Simulation summary

In5NP3As [Imm2, No. 44] | r²SCAN+D3(BJ) | ΔH_f -0.2 eV per atom
rutile titanium(IV) oxide [P42/mnm, No. 136], (100) face, 4.6 Å film | PBEsol | computed E_g 3.3 eV; vs experimental value: bulk TiO2 (rutile, P42/mnm): band gap 3.0 eV (bulk)
O1-cobalt(IV) oxide [P-3m1, No. 164], sheet, 3 layers | vdW-DF-cx (remark: doubtful) | electron work function 7.7 eV
layered perovskite caesium antimony bromide | PBEsol | computed E_g 1.8 eV; vs experimental value: optical gap 2.3 eV (powder)
TaWMo, (100) film, about 8 Å thick (on the ordered crystal's own axes), with Ti for the outermost Mo | PBEsol | average nearest-neighbor distance ⟨d_NN⟩ 2.614 Å | distance between the outermost atomic planes 6.235 Å | nearest-neighbour distance from a substitution site to the rest of the slab 2.609 Å
ordered W0.25Mo0.75 [Cmme, No. 67], (110) face, 3.9 Å film | PBE | computed E_g 0.0 eV
TiTa2 [P-3m1, No. 164], (0001) face, 11.3 Å film | PBEsol | surface energy σ 2.9 J m⁻²
LuRu2Si2 [I4/mmm], (100) surface, 8.3 Å film | PBE | surface energy σ 2.2 J m⁻²